SrCaI4 in Cmmm | r2SCAN+SOC | volume 46.0 Å³/atom
ZrTaAu$_8$ in Cmmm, orthorhombic | r2SCAN | volume 18.0 Å³/atom
KGaSiS$_4$ in I$\bar{4}$, tetragonal | PBEsol | elastic constant C13 15.89 GPa | elastic constant C33 31.87 GPa | elastic constant C44 11.22 GPa | Poisson's ratio (Hill average) 0.265 | longitudinal speed of sound in a polycrystal 4.136 km/s | transverse speed of sound in a polycrystal 2.337 km/s
TaPd$_2$Ni in P4/mmm, tetragonal, -1.2% biaxial strain parallel to (001) | HSE03 | lowest optical phonon at the zone centre (negative if imaginary) 105.3 cm⁻¹
Hf$_2$WS$_3$Se$_3$ in P3m1, trigonal | r2SCAN+rVV10 | elastic constant C44 14.22 GPa | Poisson's ratio (Hill average) 0.207
CaAg$_2$S$_2$ in I4/mmm, tetragonal | PBEsol (remark: doubtful: the cell is unstable against strain in DFT) | elastic constant C11 77.51 GPa | elastic constant C12 102.1 GPa | elastic constant C13 43.52 GPa | elastic constant C33 132.8 GPa | elastic constant C44 -14.81 GPa
WMoS2Se2 in P-6m2 | GFN1-xTB (tight binding) (remark: doubtful: it relaxed to a cell whose proportions differ from the given one's by over 8%) | elastic constant C13 11.80 GPa | elastic constant C33 77.85 GPa | elastic constant C44 9.32 GPa | Poisson's ratio (Hill average) 0.266
In$_5$As$_4$Sb in R3m, rhombohedral, under an applied pressure of 1 GPa | vdW-DF-C09 | volume 29.6 Å³/atom
Ca2AgAu in Amm2 | r2SCAN | density of states within about 0.2 eV of the Fermi level 0.571 states/eV per atom | mean Fermi velocity 5.272 10⁵ m/s | Drude plasma energy (mean over directions) 4.747 eV | resistivity times mean free path, ρλ (mean over directions) 14.35 10⁻¹⁶ Ω m²
RuB in P-6m2, -1% biaxial strain in the (10-10) plane | PET-OMAD-S (machine-learned potential) | energy relative to the unstrained cell 4.059 meV/atom | mean in-plane stress, positive in tension -6.543 GPa
zircon (ZrSiO$_4$), +3% biaxial strain parallel to (110) | LC-ωPBE | calculated smallest direct gap 12.41 eV
CdZn2Se3 in P3m1 | WC | volume 24.2 Å³/atom
silver thioaluminate (AgAlS$_2$) in P3m1, trigonal, -1.6% biaxial strain parallel to (11$\bar{2}$0) | HSE06+BSE | refractive index at 589 nm with excitons 2.980 [expt.: unstrained AgAlS2 (chalcopyrite, I-42d): refractive index 2.3]
Cs3RbI4 in Cmmm | PBEsol | transverse speed of sound in a polycrystal 1.099 km/s | elastic Debye temperature 96.75 K
Ba$_3$SrNb$_2$O$_9$ in P$\bar{3}$m1, trigonal, -4.5% biaxial strain parallel to (10$\bar{1}$0) | SCAN0 | calculated smallest direct gap 5.476 eV
Mg$_2$ScPd$_2$ in C2/m, monoclinic, uniaxial [001] strain of +1.6% | PBEsol | longest distance from Mg to its first shell of neighbours 3.450 Å | mean transverse strain -0.802 %
RuCo$_2$Ag in P3m1, trigonal, under an applied pressure of 6 GPa | r2SCAN (remark: without LO-TO splitting) | highest zone-center phonon 317 cm-1
InGaAl3As5 in R3m | PBEsol | bulk modulus 68 GPa
Sr5Se4Te in Immm | HSE06 | bulk modulus 41 GPa
CsO$_3$Cl in R3m, rhombohedral | HSE06 | volume 20.6 Å³/atom [expt.: volume 19.67 Å³/atom (298 K, diffraction)]
Ir$_2$PtNi in I$\bar{4}$m2, tetragonal, (001) biaxial strain, ε$_∥$ = +1.5%, ε$_⊥$ = 0 | r2SCAN (remark: without LO-TO splitting) | highest zone-center phonon 207 cm-1
BaMgO$_2$ in Pmma, orthorhombic | B1WC (remark: doubtful: it includes the strain energy of another functional's geometry) | energy of mixing from BaO and MgO in the P63/mmc structure 529.2 meV/atom
Sb$_2$Ti$_4$O$_{11}$ in C2/m, monoclinic | r2SCAN (remark: without LO-TO splitting) | highest zone-center phonon 925 cm-1
CsKPH in P3m1 | MACE-MPA-0 (machine-learned potential) | shear modulus (Hill average) 2.54 GPa | Young's modulus (Hill average) 7.07 GPa | elastic constant C11 21.65 GPa | elastic constant C12 13.41 GPa | elastic constant C13 6.27 GPa | elastic constant C33 11.18 GPa